{"compound": "TaW4Ge2Si", "space_group": "I4/mcm, no. 140", "method": "r2SCAN", "G [GPa]": 120, "modulus of elasticity [GPa]": 310}
{"compound": "cesium molybdenum technetium arsenide (Cs2MoTc2As3)", "space_group": "Amm2, no. 38", "method": "r2SCAN+rVV10", "E_form [eV per atom]": -0.53}
{"compound": "manganese rhenium oxide (MnReO4)", "space_group": "P-1, no. 2", "method": "r2SCAN", "largest atomic magnetic moment [Bohr magnetons]": 3.90, "μ_0M_s [T]": 0.00, "energy of the lowest non-ferromagnetic order relative to the ferromagnetic state [meV per magnetic atom]": -60}
{"compound": "antifluorite potassium oxide", "space_group": "Fm-3m, no. 225", "observed": "volume = 22.22 Å³/atom (diffraction)", "method": "r2SCAN+rVV10", "average volume per atom [A^3/atom]": 21.1}
{"compound": "V-Ni-Ru-Be compound VNiRu3Be3", "space_group": "R-3m, no. 166", "method": "r2SCAN", "ρ_calc [g/cm³]": 8.28, "E_coh [eV per atom]": 5.24, "density of states at the Fermi energy [per eV per atom]": 0.64}
{"compound": "PdSi2Se5", "space_group": "Amm2, no. 38", "method": "optB86b-vdW", "E_form [eV per atom]": -0.35}
{"compound": "sodium copper manganese fluoride (Na2CuMnF6)", "space_group": "P21/c, no. 14", "method": "r2SCAN+U", "E_form [eV per atom]": -2.65}
{"compound": "CoF2", "space_group": "P42/mnm", "method": "spin-polarised G₀W₀@HSE06", "E(lowest unoccupied d) − E_CBM (G₀W₀/HSE06) [eV]": 0.82}